orthorhombic Sc2GaP (Cmcm, no. 63), -1% biaxial strain in the (001) plane
functional: GGA-PBEsol
volume: 18.5 Å³ per atom

rock-salt PbTe (Fm-3m)
functional: optB88-vdW
volume: 36.3 Å³ per atom
expt.: volume 33.60 Å³/atom (diffraction)

BaZnGa3 (I4mm)
functional: HISS
volume: 22.1 Å³ per atom

orthorhombic ordered Sn0.5Si0.5PbO4 (Immm, no. 71)
functional: TM
volume: 12.1 Å³ per atom

rhombohedral Pb3Sn2S4Se (R3m, no. 160)
functional: DFT-LDA
volume: 24.4 Å³ per atom

monoclinic Ta3Nb3As3Sb2P (C2, no. 5), -1.5% biaxial strain in the (001) plane
functional: GGA-PBEsol
volume: 17.6 Å³ per atom

CsSbSe2 (R3m)
functional: N12
volume: 32.2 Å³ per atom
expt.: CsSbSe2 (P21/c): volume 35.65 Å³/atom (diffraction)

Be3Zn2S5 (R3m)
functional: r2SCAN meta-GGA
volume: 16.5 Å³ per atom